1. ordered W₀.₅Mo₀.₅O₃ (space group P2₁/m), -0.8% uniaxial strain along [010]: PBE theoretical direct gap E_g,dir 2.065 eV
2. BiSb₃Se₆, two-dimensional crystal: revPBE electron affinity χ 4.7 eV
3. ScSi₂NbO₈ (space group I4̄m2), +3.6% biaxial strain in the (001) plane: PBEsol (remark: doubtful) effective mass of electrons 2.26 mₑ
4. MoW₂O₉ (space group Cmmm), -0.75% uniaxial strain along [001]: BLYP (remark: doubtful: the gap is so narrow that the bands may be inverted) direction-averaged hole mass m_h (harmonic mean) 1.817 mₑ
5. Mn2GaAl2 (space group P4/m): PBE volume per atom 14 Å3/atom
6. delta-tantalum mononitride: r2SCAN volume per atom 11 Å3/atom; vs expt.: TaN (P6/mmm): volume = 11.31 Å³/atom (diffraction)
7. Sb2Te3 (space group C2/m): r²SCAN+rVV10 theoretical direct gap E_g,dir 0.383 eV
8. MnMg₆LiO₈ (space group P4/mmm): rev-vdW-DF2 total magnetic moment per atom 0.2 μ_B/atom